Compound  Space group  Case  Theory  Remark  top zone-centre optical mode [1/cm]  experimental value
CdZn3O4  P-4m2  +1% uniaxial strain along [001], other dimensions held  DFT (r2SCAN)  without LO-TO splitting  535  -
cubic hafnium silicate (HfSiO4)  F-43m, #216  -  DFT-PBEsol  without LO-TO splitting  1067  HfSiO4 (I41/amd): highest zone-centre phonon 1018 cm⁻¹ (Raman spectroscopy)
tetragonal Pd2Ag2Al  I4/mmm, #139  +1.5% shear strain between [100] and [001]  PET-OMat-S (machine-learned potential)  without LO-TO splitting  307  -
MgSc2Au  P4/mmm  -  hybrid DFT (HSE06)  without LO-TO splitting  253  -
monoclinic Be4Si3CN8  C2, #5  -3.6% uniaxial strain along [001]  r2SCAN+D3(BJ)  without LO-TO splitting  1095  -
rhombohedral Sc2YAl2N5  R3m, #160  +3% biaxial strain in the (0001) plane, other dimensions held  DFT-PBEsol  without LO-TO splitting  652  -
YCdInO4  R3m  -  DFT-PBEsol  without LO-TO splitting  609  -
α-hafnium  -  +1% biaxial strain in the (10-10) plane  HSEsol  without LO-TO splitting  96  -
monoclinic SnSi7  Cm, #8  +0.8% biaxial strain in the (001) plane  DFT (r2SCAN)  without LO-TO splitting  499  -
trigonal ReMoS3Te  P3m1, #156  at 3 GPa  r2SCAN+D3(BJ)  without LO-TO splitting  467  -
β-krypton difluoride  P42/mnm, #136  -  r2SCAN+rVV10  without LO-TO splitting  523  -
tetragonal zinc oxide (ZnO)  P42/mmc, #131  -  hybrid DFT (HSE06)  without LO-TO splitting  649  ZnO (P63mc): highest zone-centre phonon 552 cm⁻¹ (the silent B1 mode, at 10 K, by inelastic neutron scattering, on a single crystal)
orthorhombic ruthenium monosilicide (RuSi)  Pnma, #62  -  MACE-MPA-0 (machine-learned potential)  without LO-TO splitting  389  -
hexagonal GeSb4Te7  P-3m1  +1.5% uniaxial strain along [11-20]  DFT (LDA)  without LO-TO splitting  170  -
NbAs2  C2/m  -3% biaxial strain in the (100) plane  DFT-PBEsol  without LO-TO splitting  308  unstrained NbAs2 (monoclinic, C2/m): highest zone-centre phonon 300 cm⁻¹ (single crystal, 10 K, polarized Raman scattering)
tetragonal VW2B2  P4/mbm, #127  -  hybrid DFT (HSE06)  without LO-TO splitting  697  -